Calculated properties

* rocksalt silver monofluoride in #225: DFT (r2SCAN) (remark: doubtful) density of states within about 0.4 eV of the Fermi energy 0.102 states/eV per atom
* TaTi₄C₅ in #166, N_{C} defect (site 2 of 3), 6.67% N doping: DFT (PBE) density of states within about 0.4 eV of the Fermi energy 0.236 states/eV per atom
* TiTaWN₃ in #156, C_{N} defect (next to 3 Ta and 3 W), 1-in-12 replacement: DFT (r2SCAN) density of states within about 0.4 eV of the Fermi energy 0.285 states/eV per atom
* NiAl5 in Cmmm, neutral Al-on-Ni antisite, 36-atom cell: DFT (PBE) density of states within about 0.4 eV of the Fermi energy 0.432 states/eV per atom
* NiCu₂Al₃ in #10: DFT-LDA density of states within about 0.4 eV of the Fermi energy 0.221 states/eV per atom
* W₃GeSi₅ in #42: DFT (PBE) density of states within about 0.4 eV of the Fermi energy 0.145 states/eV per atom
* Co₂NiRuSi₈ in #69, neutral Ruᵢ defect, 24-atom supercell: DFT (PBE) density of states within about 0.4 eV of the Fermi energy 0.343 states/eV per atom
* Ni6CuInAu4 in Pmm2: DFT (r2SCAN) density of states within about 0.4 eV of the Fermi energy 0.809 states/eV per atom
* Hf₄CN₃ in #221, Ti_{Hf} defect (next to 6 N), 1-in-16 replacement: DFT (PBEsol) density of states within about 0.4 eV of the Fermi energy 0.288 states/eV per atom
* HfIn₂N₃ in #71: DFT (PBE) density of states within about 0.4 eV of the Fermi energy 0.313 states/eV per atom
* NiMn in #123, Cu_{Ni} defect, 1-in-18 replacement: DFT (PBEsol) density of states within about 0.4 eV of the Fermi energy 0.910 states/eV per atom, net magnetic moment of the simulation cell (spin only) 0.000 μ_B, highest spin moment of any atom 2.691 μ_B
* cubic palladium diselenide: rSCAN density of states within about 0.4 eV of the Fermi energy 0.548 states/eV per atom
* PtZnSi2 in P-3m1: DFT (PBEsol) density of states within about 0.4 eV of the Fermi energy 0.374 states/eV per atom
* ordered ZrS₁.₅Se₀.₅ in #156, As_{S} defect (site 2 of 3), 1-in-12 replacement: DFT-LDA (remark: doubtful) density of states within about 0.4 eV of the Fermi energy 0.364 states/eV per atom
* CrAsBr in #156, S_{Br} defect, 1-in-9 replacement: rev-vdW-DF2 density of states within about 0.4 eV of the Fermi energy 0.562 states/eV per atom, electron spin polarization in an energy window around E_F 55.33 %, net magnetic moment of the simulation cell (spin only) 17.35 μ_B, highest spin moment of any atom 2.565 μ_B
* fcc thorium: DFT (PBEsol) density of states within about 0.4 eV of the Fermi energy 1.360 states/eV per atom
* Ta₂WMoP₄ in #38, neutral V_{Ta} defect (site 2 of 2), 24-atom supercell: r2SCAN+SOC density of states within about 0.4 eV of the Fermi energy 0.345 states/eV per atom
* AuCu₂AsSe₄ in #111: PBE+D4 density of states within about 0.4 eV of the Fermi energy 0.528 states/eV per atom
* ordered Zr₀.₇₅Ti₀.₂₅N in #123, Pb_{Zr} defect (site 1 of 2), +0.75% biaxial strain in the (001) plane, 1/12 doping: DFT (PBE) density of states within about 0.4 eV of the Fermi energy 0.389 states/eV per atom
* titanium mononitride: vdW-DF-cx density of states within about 0.4 eV of the Fermi energy 0.415 states/eV per atom
* RuCo2Ni2 in R-3m: RPBE density of states within about 0.4 eV of the Fermi energy 1.334 states/eV per atom, electron spin polarization in an energy window around E_F -37.77 %, highest spin moment of any atom 1.733 μ_B
* Fe3CoNi2 in P4/mmm, under +1% of biaxial strain in the (001) plane: DFT (PBEsol) density of states within about 0.4 eV of the Fermi energy 0.989 states/eV per atom, electron spin polarization in an energy window around E_F -45.35 %, highest spin moment of any atom 2.707 μ_B
* YV₆Sn₆ in #191: DFT (PBEsol) density of states within about 0.4 eV of the Fermi energy 0.673 states/eV per atom
* NbSi₇C₈ in #156, Ga_{Si} defect (site 6 of 7), 4.76% Ga doping: DFT (PBEsol) density of states within about 0.4 eV of the Fermi energy 0.127 states/eV per atom
* NbMo₃C₂N₂ in #156, S_{N} defect (next to 3 Mo and 3 Nb), +1.2% biaxial strain in the (0001) plane, 1/8 doping: DFT (PBE) density of states within about 0.4 eV of the Fermi energy 0.307 states/eV per atom
* Nb₅Se₄ in #87: optB88-vdW density of states within about 0.4 eV of the Fermi energy 0.537 states/eV per atom
* Si2CGe in P3m1, B substituting for C, 1 in 9: RPBE density of states within about 0.4 eV of the Fermi energy 0.182 states/eV per atom
* YCo₄B in #191: DFT (PBEsol) density of states within about 0.4 eV of the Fermi energy 1.135 states/eV per atom, electron spin polarization in an energy window around E_F -52.90 %, highest spin moment of any atom 1.565 μ_B [measured: ordered moment = 0.6 μB (powder, for Co, neutron diffraction)]
* Nb2WMoSe8 in Pmm2, neutral Nb vacancy (site 2 of 2), 24-atom cell: r2SCAN+D3(BJ) (remark: doubtful: the cells may differ in a second way, such as a distortion that only some of them made, so their differences needn't come from the stated change) density of states within about 0.4 eV of the Fermi energy 0.517 states/eV per atom
* Ta₂NbC₃ in #139, neutral V_{C} defect (next to 1 Nb and 5 Ta), 30-atom supercell: DFT (PBE) density of states within about 0.4 eV of the Fermi energy 0.373 states/eV per atom
* WAl5 in P6322: DFT (PBEsol) density of states within about 0.4 eV of the Fermi energy 0.185 states/eV per atom
* InAlPSb in #160: AM05 density of states within about 0.4 eV of the Fermi energy 0.410 states/eV per atom